Computed values

tetragonal SrC2 in I4/mmm, no. 139 by r²SCAN → volume per atom 19.1 Å3/atom [measured: volume 19.09 Å³/atom (diffraction)]
BaGe in P63/mmc, started as NiAs type by GGA-PBE → volume per atom 38.1 Å3/atom [measured: BaGe (Cmcm): volume 32.45 Å³/atom (diffraction)]
rocksalt RbF by PBE+D4 (remark: doubtful) → hole eff. mass (directional harmonic avg.) 3.198 mₑ
Co3AgCuIn in P3m1, no. 156 by GGA-PBE → total magnetic moment per atom 0.64 μ_B/atom
Mg3SeTe2 in P3m1 by PET-OMAD-S+D3(BJ) (machine-learned potential) → Voigt–Reuss–Hill shear modulus 9.41 GPa, E_VRH 26.20 GPa, second-order elastic constant C11 54.81 GPa, second-order elastic constant C12 37.04 GPa, second-order elastic constant C13 30.29 GPa, second-order elastic constant C33 58.11 GPa
tetragonal GeO2 by GGA-PBE → me* 0.23 mₑ
ZrCoSb in F-43m, no. 216, using the ZrCoBi cell parameters by r²SCAN → calculated direct band gap 1.822 eV
WTiV2O8 in P2/m, no. 10, under an applied pressure of 8 GPa by GGA-PBE → calculated energy band gap 0.00 eV
GaAlAsSb in R3m, no. 160, biaxial ε∥ = -2%, (0001) plane by GGA-PBE → cell length a 4.138 Å, cell length c 20.96 Å, mass density 4.701 g cm⁻³, avg. NN distance rNN 2.528 Å, minimum first-shell coordination distance d_min of Sb 2.599 Å, longest Sb bond length in the first coordination shell 2.688 Å
Ge2ZrTiO6 in I4mm, at 5 GPa by MACE-MPA-0 (machine-learned potential) → volume per atom 13.2 Å3/atom
WSTe in P-6m2 by LDA (remark: doubtful: the gap is so narrow that the bands may be crossed or inverted) → calculated direct band gap 0.234 eV
Pd2Ni2SiGe3 in Pm, no. 6, under biaxial strain of +3% in the (001) plane, other dimensions fixed by GGA-PBEsol → calculated energy band gap 0.00 eV
MgZnGe2O6 in R3, -2% biaxial strain in the (0001) plane by HSE06@PBE → calculated energy band gap 5.20 eV
PdS2 in Pbca, no. 61, biaxial ε∥ = -1%, (001) plane by PBE+D3(BJ) (remark: doubtful) → electronic DOS in a window of about ±0.4 eV centered on the Fermi energy 0.159 states/eV per atom, E(ε) − E(0) 1.988 meV atom⁻¹
CuAl in P4/mmm, no. 123 by PET-OMat-S (machine-learned potential) (remark: doubtful: it relaxed to a cell whose proportions differ from the given one's by over 8%) → minimum optical phonon frequency ω_min at the Γ point (imaginary modes negative) 214.1 cm^-1
PtNiGe2 in Pmc2_1, no. 26 by PET-OMat-S (machine-learned potential) → volume per atom 15.2 Å3/atom
CdMnSSe in Cm, no. 8, shear strain of +2.4% between the [010] and [001] directions by r²SCAN → total magnetic moment per atom 0.00 μ_B/atom
InGaBi2 in R-3m, no. 166 by r²SCAN → volume per atom 28.4 Å3/atom
Zr3TiZnAl3 in Pm by GGA-PBEsol (remark: doubtful) → DOS at EF 0.849 states/eV per atom
Al3GaN4 in Pm-3m, no. 221, under an applied pressure of 9 GPa by GGA-PBEsol → cell length a 4.050 Å, mass density 5.165 g cm⁻³, avg. NN distance rNN 2.025 Å, minimum first-shell coordination distance d_min of N 2.025 Å, longest N bond length in the first coordination shell 2.025 Å, volumetric strain -3.221 %
cristobalite-like BPO4, biaxial ε∥ = +2.25%, (001) plane by GGA-PBEsol (remark: without LO-TO splitting) → highest Γ-point phonon frequency 1106 cm^-1
InGaZnO4 in R3m, no. 160, biaxial ε∥ = +0.8%, (0001) plane by PET-OMat-S+D3(BJ) (machine-learned potential) → E(ε) − E(0) 1.155 meV atom⁻¹, mean in-plane stress (negative in compression) 1.938 GPa
Si2GeSn in Cm, no. 8, -1.2% [100] uniaxial strain by MACE-MPA-0 (machine-learned potential) → volume per atom 24.4 Å3/atom
SnGeSb4Te8, two-dimensional structure by GGA-PBEsol → cell length a 4.243 Å, b lattice parameter 7.375 Å, avg. NN distance rNN 2.978 Å, thickness t measured between outermost atomic centres 10.89 Å, minimum first-shell coordination distance d_min of Ge 2.976 Å, longest Ge bond length in the first coordination shell 2.987 Å
WZrS3Se in P3m1, no. 156, biaxial ε∥ = +2.4%, (0001) plane by optB88-vdW (remark: doubtful) → electronic DOS in a window of about ±0.2 eV centered on the Fermi energy 0.223 states/eV per atom
Cs2LiAgCl4 in P4mm, no. 99 by HSE → calculated direct band gap 4.966 eV
NbS2, two-dimensional structure by GGA-PBEsol → avg. NN distance rNN 2.460 Å, thickness t measured between outermost atomic centres 3.114 Å, cell length a 3.300 Å, Nb-site bond length averaged over the 6 nearest neighbours 2.460 Å
TlCdCl3 in Pm-3m, no. 221 by PET-OMAD-S (machine-learned potential) (remark: without LO-TO splitting) → highest Γ-point phonon frequency 264 cm^-1
HfTiMo2 in P2/m, no. 10, under an applied pressure of 3 GPa by BLYP → volume per atom 17.5 Å3/atom
MgCo6Ge3Si3 in P-6m2, no. 187 by GGA-PBE → electronic DOS in a window of about ±0.4 eV centered on the Fermi energy 0.533 states/eV per atom
NbMoNi4Al2 in P4/mmm, no. 123, shear strain of +4.5% between the [001] and [100] directions by LAK → electronic DOS in a window of about ±0.2 eV centered on the Fermi energy 0.520 states/eV per atom, E(ε) − E(0) 8.222 meV atom⁻¹, shearing stress 4.383 GPa
B2 MgAg by GGA-PBE → electronic DOS in a window of about ±0.2 eV centered on the Fermi energy 0.294 states/eV per atom, mean magnitude of the group velocity on the Fermi surface 12.80 10⁵ m/s, Voigt–Reuss–Hill shear modulus 27.72 GPa, E_VRH 72.69 GPa, second-order elastic constant C11 79.59 GPa, second-order elastic constant C12 56.30 GPa [measured: C11 85 GPa, C12 56.35 GPa (single crystal, 300 K, ultrasonic pulse-echo)]